Calculated properties

* SrCaTi2O6 (space group I-42m), uniaxial [110] strain of +1%: DFT-r2SCAN V/N 11.7 Å³ per atom
* Ag2LiScCl6 (space group Fm-3m), external pressure of 3 GPa: MACE-MPA-0 (machine-learned potential) V/N 21.9 Å³ per atom
* Fe2Co3Ni3 (space group P-4m2), -2% equibiaxial strain in (001): DFT-PBE V/N 10.9 Å³ per atom
* Mn2AuZn (space group P4/mmm): MACE-MPA-0 (machine-learned potential) V/N 15.4 Å³ per atom
* KLaSn2O6 (space group Pmm2): DFT-PBE V/N 13.9 Å³ per atom
* VWS4 (space group P-6m2): PBE+D3(BJ) V/N 16.9 Å³ per atom
* MnPd (space group P63/mmc): MACE-MPA-0 (machine-learned potential) (remark: not the ground state) V/N 15.4 Å³ per atom; vs experiment: MnPd (P4/mmm): volume 14.84 Å³/atom (diffraction)
* CSn3 (space group Pm): PET-OMAD-S (machine-learned potential) V/N 24.4 Å³ per atom
* Ga7AlAs8 (space group P-4m2): GFN1-xTB (tight binding) V/N 23.8 Å³ per atom
* ordered In0.5Ga0.5S (space group P-6m2): PBE+D3(BJ) V/N 23.8 Å³ per atom
* scheelite-type NaO4I: DFT-PBEsol V/N 13.9 Å³ per atom; vs experiment: volume 14.18 Å³/atom (diffraction)
* Heusler AuAgZn2: BLYP V/N 17.5 Å³ per atom; vs experiment: volume 15.60 Å³/atom (diffraction)
* Ga5AlN6 (space group P31m): GFN1-xTB (tight binding) V/N 12.8 Å³ per atom
* rhenium (space group Fm-3m): LAK V/N 15.0 Å³ per atom; vs experiment: Re (P63/mmc): volume 14.71 Å³/atom (diffraction)
* K3CO3F (space group R-3c): MACE-MPA-0 (machine-learned potential) V/N 17.1 Å³ per atom; vs experiment: volume 16.27 Å³/atom (diffraction)
* Pb3Si2C3 (space group Amm2): PET-OMAD-S (machine-learned potential) (remark: doubtful: it relaxed to a cell whose proportions differ from the given one's by over 8%) V/N 19.9 Å³ per atom
* V2W3C2N3 (space group Pm), -1.5% equibiaxial strain in (001): DFT (LDA) V/N 9.2 Å³ per atom
* HfZr (space group P-6m2), +1% biaxial strain in the (0001) plane: DFT-r2SCAN V/N 23.2 Å³ per atom
* Cd3ZnSe2Te2 (space group P3m1), uniaxial [0001] strain of -4.5%: DFT-PBEsol V/N 29.5 Å³ per atom
* ZrTi3Si3Ge (space group Pm), -1.5% equibiaxial strain in (010): PET-OMAD-S (machine-learned potential) V/N 15.2 Å³ per atom
* niobium nitride (space group Fm-3m): DFT-PBEsol V/N 10.5 Å³ per atom; vs experiment: volume 10.52 Å³/atom (diffraction)
* KInTe2 (space group I4/mcm): DFT-PBE V/N 35.9 Å³ per atom; vs experiment: volume 33.53 Å³/atom (diffraction)
* CdMnO2 (space group C2/m), uniaxial [100] strain of +1.6%: DFT-PBE V/N 12.4 Å³ per atom
* SnSiTe (space group P4/nmm): r2SCAN+rVV10 V/N 25.0 Å³ per atom